Calculated properties

r2SCAN run on CsK2InF4 [Cm] finished: atomic volume = 23 Å^3/atom
PBEsol run on IrRhIn2 [Fm-3m] finished: atomic volume = 16 Å^3/atom
r2SCAN run on SrLa2Sn2 [P4/mbm] finished: atomic volume = 35 Å^3/atom
PBEsol run on Co2Ag2Cu [R3m] finished: atomic volume = 13 Å^3/atom
r2SCAN run on CdCu2O3 [Pmmn] finished: atomic volume = 12 Å^3/atom
PBEsol run on infinite-layer SrCuO2 finished: atomic volume = 13 Å^3/atom
OFR2 run on PbCrO4 [I41/a] finished: atomic volume = 14 Å^3/atom; vs lab value: PbCrO4 (P21/c): volume = 14.67 Å³/atom (diffraction)
HSE06 run on CuMnBiSe3 [P21/m] (remark: not the ground state) finished: atomic volume = 23 Å^3/atom
r2SCAN+rVV10 run on Ca3CuN2O [P4/mmm] finished: atomic volume = 15 Å^3/atom
r2SCAN+D3(BJ) run on SbAsTe3 [C2/m] finished: atomic volume = 31 Å^3/atom
PET-MAD-S 1.6+D3(BJ) (machine-learned potential) run on AgHg2InS4 [Cm] finished: atomic volume = 25 Å^3/atom
r2SCAN run on Sr2Ni4MgZn5 [Cmmm] finished: atomic volume = 17 Å^3/atom
r2SCANh run on ZnCdMnNbO6 [P1] finished: atomic volume = 11 Å^3/atom
PBEsol run on Ba4Mg4Pb3Ge [I4mm] finished: atomic volume = 32 Å^3/atom
PET-OMat-S (machine-learned potential) run on Mg2ZnCdS3Se [P4/mmm] finished: atomic volume = 19 Å^3/atom
MACE-MPA-0 (machine-learned potential) run on LaCO [C2/m] finished: atomic volume = 18 Å^3/atom